Within GGA-PBE, ordered Ga₀.₅Al₀.₅N (P3m1) (uniaxially strained by -1.5% along [0001]) is found to have a computed Eg (direct) of 2.662 eV.

ordered Si₂.₅Ge₀.₅N₄ (Cc) (biaxial ε∥ = -1%, (001) plane) was studied in r²SCAN, where its electron effective mass equals 0.51 m_e.

Zn2SSe (P3m1) (-2.4% biaxial strain in the (0001) plane) was studied in GGA-PBEsol, where its lattice strain perpendicular to the (0001) planes equals 1.578 %.

A 2D sheet of VS₂ (vanadium disulfide) was studied in LDA (remark: doubtful), where its magnetization M equals 0.00 Bohr magnetons per atom.

Within LDA, Mg2VO4 (Fd-3m) (+2.4% shear strain between [001] and [110]) is found to have an avg. NN distance rNN of 1.871 angstrom, a minimum first-shell coordination distance d_min of V of 1.796 angstrom and a maximum first-shell bond length around vanadium of 1.804 angstrom.

Within PBE+U, NbVCa₂O₆ (P2₁/m) is found to have a largest local magnetic moment (spin contribution) of 1.820 μ_B.

Within HSE06@PBE, AlInO₃ (R32) (uniaxially strained by +2.25% along [0001]) is found to have a computed band-gap energy of 4.13 eV.

Within GGA-PBE, fluorite-type strontium chloride (Pbcn starting configuration) (remark: doubtful: it includes the strain energy of another functional's geometry) is found to have a formation energy from the elements of -2.54 eV per atom. As measured, SrCl2 (Fm-3m) has a formation enthalpy of -828.4 kJ/mol, or -2.862 eV/atom (298 K).

Within r2SCAN+D3(BJ), TiSn3Se8 (C2/m) (+2% biaxial strain in the (100) plane) is found to have a cell volume per atom of 25.7 Å³/atom.

BiNbO₄ (bismuth niobate) (Pnna) was studied in GGA-PBEsol, where its lattice constant a equals 5.693 angstrom, its unit-cell parameter b equals 11.66 angstrom, its c-axis lattice parameter equals 4.992 angstrom, its density ρ equals 7.334 g cm⁻³, its avg. NN distance rNN equals 1.950 angstrom and its minimum first-shell coordination distance d_min of Bi equals 2.150 angstrom. In experiments on it, a = 5.683, b = 11.717, c = 4.985 Å (diffraction, on the paper's own axes). In experiments on BiNbO4 (phase not stated), the density is 7.297 g/cm³ (from XRD lattice parameters).

Within PET-MAD-S 1.6 (machine-learned potential), CsCl-type RhZr is found to have a cell volume per atom of 18.0 Å³/atom. Experimentally, it has a volume of 17.24 Å³/atom (diffraction).

In₂Ag₂Au₃Si₃ (Pm) was studied in r²SCAN, where its formation energy from the elements equals 0.16 eV per atom.

ordered InP₀.₈As₀.₂ (I-4m2) (biaxial ε∥ = +1.5%, (001) plane) was studied in GGA-PBE, where its lattice constant a equals 4.313 angstrom, its c-axis lattice parameter equals 29.50 angstrom, its density ρ equals 4.679 g cm⁻³, its avg. NN distance rNN equals 2.606 angstrom, its minimum first-shell coordination distance d_min of In equals 2.599 angstrom and its maximum first-shell bond length around indium equals 2.662 angstrom.

Within mBJ, CuKO (I4/mmm) is found to have an electron effective mass of 0.63 m_e.

Ru₃ZrC (Pm-3m) (under 2 GPa pressure) was studied in PBE+rVV10L (remark: without LO-TO splitting), where its highest optical phonon frequency at Γ equals 536 1/cm.

AuAsP₂O₇ (C2) was studied in r2SCAN+rVV10, where its electron effective mass equals 1.37 m_e.

Within GGA-PBEsol, ordered In₀.₂Ga₀.₈P (I-4) is found to have a lowest optical-branch frequency at the BZ center (negative for an imaginary mode) of 94.82 1/cm.

Within LDA, Nb₃Ru₂N₅ (R-3m) (under 9 GPa pressure) is found to have a computed band-gap energy of 0.00 eV.

Within GGA-PBEsol, VHfO₄ (I-4m2) (magnetic ordering: ferromagnetic) is found to have a lattice constant a of 3.843 angstrom, a c-axis lattice parameter of 9.932 angstrom, a density ρ of 6.645 g cm⁻³ and an avg. NN distance rNN of 1.946 angstrom.

Within GW (G₀W₀@PBEsol), BeTe (beryllium telluride) (F-43m) is found to have a computed Eg (direct) of 4.656 eV. Experiment gives it a smallest direct gap of 4.1 eV (zinc blende, 300 K, optical reflection).

C15 Al₂Sc (Fd-3m) was studied in revPBE, where its DOS within ~0.2 eV of EF equals 0.614 states/eV per atom.

Within GGA-PBE, CuInTe2 (C2/m) (-0.5% biaxial strain in the (100) plane) is found to have a lattice constant a of 7.186 angstrom, a unit-cell parameter b of 4.129 angstrom, a c-axis lattice parameter of 7.167 angstrom, a density ρ of 7.165 g cm⁻³, an avg. NN distance rNN of 2.860 angstrom and a minimum first-shell coordination distance d_min of In of 3.066 angstrom. When unstrained CuInTe2 (chalcopyrite, I-42d) is measured, the density is 6.1 g/cm³.

smithsonite (zinc carbonate) (R-3c) was studied in HSE06@PBE, where its computed band-gap energy equals 5.84 eV.

Within LDA, PdF2-type magnesium fluoride is found to have a cell volume per atom of 9.6 Å³/atom. Experimentally, MgF2 (P42/mnm) has a volume of 10.73 Å³/atom (diffraction).

CuNiCo (Imm2) (biaxial ε∥ = +3%, (100) plane) was studied in GGA-PBEsol, where its DOS within ~0.2 eV of EF equals 1.206 states/eV per atom, its mean Fermi velocity ⟨vF⟩ equals 2.292 10⁵ m/s, its near-EF spin polarization equals -73.72 %, its largest local magnetic moment (spin contribution) equals 1.689 μ_B, its strain energy equals 21.88 meV/atom and its average in-plane stress (tensile positive) equals 10.61 GPa.

LaAsTe (Pnma) was studied in r²SCAN, where its computed Eg (direct) equals 0.256 eV.

Within GGA-PBE, KAsF₆ (potassium hexafluoroarsenate) (R-3) (remark: doubtful) is found to have a cell volume per atom of 18.1 Å³/atom. In experiments on KAsF6 (R-3m), the volume is 14.11 Å³/atom (diffraction).

Within revPBE, NiPtPdFe (Pmmm) (in the unit cell of FeCoPtNi) is found to have a computed band-gap energy of 0.00 eV.

Within MACE-MPA-0 (machine-learned potential), AuCoMg₄Li₂ (R-3m) is found to have an arithmetic mean of the Voigt and Reuss shear moduli of 27.18 GPa, an E_VRH of 68.62 GPa, a second-order elastic constant C11 of 97.06 GPa, a second-order elastic constant C12 of 30.59 GPa, a second-order elastic constant C13 of 19.78 GPa and a second-order elastic constant C33 of 98.70 GPa.

VZr₂ (P-6m2) was studied in SevenNet-0 (machine-learned potential) (remark: without LO-TO splitting), where its highest optical phonon frequency at Γ equals 168 1/cm.

MnCoPt3Ni3 (P-4m2) was studied in SevenNet-l3i5 (machine-learned potential), where its lowest optical-branch frequency at the BZ center (negative for an imaginary mode) equals 84.78 1/cm.

Within GGA-PBE, a 2D sheet of MoCrSn₂Te₆ is found to have an EA of 4.75 eV.